PbSi2CGe2 in P3m1, +3% biaxial strain in the (11-20) plane, other dimensions held by r2SCAN+rVV10 → DOS near E_F (about ±0.2 eV) 0.059 states/eV per atom, strain energy 22.16 meV/atom, average in-plane stress (tensile positive) 5.469 GPa
CoAsS in Pmn21 by r2SCAN → ΔE_f -0.5 eV atom⁻¹
RbLi2Sb in R3m by PET-OMat-S (machine-learned potential) (remark: without LO-TO splitting) → highest Γ-point phonon frequency 376 cm⁻¹
Mn-Co-Ga compound MnCoGa in I4mm by HSE06 (remark: doubtful) → average volume per atom 14 Å3/atom
MgCdTeS in Cm by PBEsol (remark: doubtful) → static k value 9
aluminum orthoarsenate in P2/c by LDA → electron effective mass m* 0.37 m_0
zirconium vanadium phosphide (ZrV₃P₂) in I4mm by LDA → average volume per atom 14 Å3/atom
GeSi₂ in I4̄m2, +2.4% uniaxial strain along [001], other dimensions held by LDA → strain energy 5.325 meV/atom, uniaxial normal stress (compression negative) 3.479 GPa
lutetium sulfide (Lu₄S) in R3̄m, on the lattice of Sc4S by r2SCAN → average distance from each atom to its closest neighbor 2.859 angstrom, average distance from the Lu site to its first coordination shell 3.200 angstrom
ZrCu3S4 in I-42m by r2SCAN+SOC → DOS near E_F (about ±0.2 eV) 1.087 states/eV per atom
wurtzite aluminium arsenide by r2SCAN → lowest zone-centre optic mode frequency (negative when imaginary) 76.62 cm⁻¹, orientation-averaged phonon thermal conductivity at 300 K 91.46 W m-1 K-1, lattice thermal conductivity perpendicular to the c axis at 300 K 91.58 W m-1 K-1, κ_ph ∥ c at 300 K 91.22 W m-1 K-1, mean κ_lat of the monoisotopic crystal at T = 300 K 91.46 W m-1 K-1; vs measured: AlAs (F-43m): thermal conductivity 84 W/(m K) (bulk, approximate value); AlAs (sphalerite, F-43m): thermal conductivity 84 W/(m K) (300 K); AlAs (zincblende, F-43m): thermal conductivity 0.8 W/(cm K)
ordered CdSe₀.₆Te₀.₄ in R3m, -0.75% uniaxial strain along [0001] by bond-order (force field) (remark: without LO-TO splitting) → highest Γ-point phonon frequency 218 cm⁻¹
Hf-Zr-Mo-Co compound HfZrMoCo in P4mm by PBEsol → lowest zone-centre optic mode frequency (negative when imaginary) 90.17 cm⁻¹
beryllium mercury zinc sulfide (BeHgZn₂S₄) in R3m, -1.5% uniaxial strain along [1-100] by PET-OMAD-S+D3(BJ) (machine-learned potential) → average volume per atom 19 Å3/atom
Ti-V-Au compound Ti₂V₂Au in I4/mmm by r2SCAN → average volume per atom 15 Å3/atom
aluminium antimonide, +2% uniaxial strain along [110], other dimensions held by LDA → theoretical electronic band gap 1.0 eV; vs measured: unstrained AlSb (F-43m): band gap 1.68 eV (27 K)
RbAcTe2 in P63/mmc by DD-PBE0 → theoretical electronic band gap 3.0 eV
Y2AlSi2 in Immm by HSE06 → DOS near E_F (about ±0.2 eV) 0.375 states/eV per atom
Ta2NbV3Mn6 in Cmmm, +3% biaxial strain in the (010) plane by PET-OMat-S (machine-learned potential) (remark: without LO-TO splitting) → highest Γ-point phonon frequency 308 cm⁻¹
magnesium cadmium oxide (Mg₆CdO₇) in R3̄m, on the lattice of Mg6ZnO7 by r2SCAN → average distance from each atom to its closest neighbor 2.087 angstrom, average distance from the Cd site to its 6 nearest neighbors 2.288 angstrom
copper bismuth zirconium sulfide (CuBiZrS₄) in Imma, at 2 GPa by r2SCAN+SOC → theoretical direct gap E_g,dir 0.495 eV
ordered Sn₀.₁₂₅Ge₀.₁₂₅Si₀.₇₅ in Pm by PBEsol → average volume per atom 22 Å3/atom
LiAlSe₂O₈ in C2/m by r2SCAN+D3(BJ) → ΔE_f -1.5 eV atom⁻¹
Ca2Nb2O7 in C2/m by PBEsol → theoretical direct gap E_g,dir 4.155 eV
Ta-Cr-Ir compound Ta₂CrIr in P4/mmm, at 8 GPa by HSEsol (remark: without LO-TO splitting) → highest Γ-point phonon frequency 312 cm⁻¹
BaZn₂MgSi₂O₈ in P3̄ by CAM-B3LYP → average volume per atom 12 Å3/atom
ordered PbS₀.₈Te₀.₂ in R3̄m, +2% biaxial strain in the (11-20) plane, other dimensions held by PBEsol → lowest zone-centre optic mode frequency (negative when imaginary) -25.66 cm⁻¹
gold indium aluminum telluride (AuIn₄AlTe₈) in P4̄2m by PBEsol (remark: doubtful) → κ_ph ∥ c at 300 K 0.662 W m-1 K-1
calcium lead oxide (Ca₃PbO₅) in P4̄3m by LDA (remark: doubtful) → average electronic part of the relative permittivity 7.374, long-wavelength refractive index n_∞ averaged over polarisation directions 2.716
titanium nitride (Ti₃N₂) in R3m, on the lattice of Hf3N2 by HSE06 → theoretical electronic band gap 0.0 eV
Pb₂HgS₂Se in P3̄m1 by OFR2 → theoretical electronic band gap 0.3 eV
silver iron selenide (AgFeSe₂) in I4̄2d, on the lattice of AgFeS2 by HSE06 → average distance from each atom to its closest neighbor 2.357 angstrom, average distance from the Se site to its 2 nearest neighbors 2.301 angstrom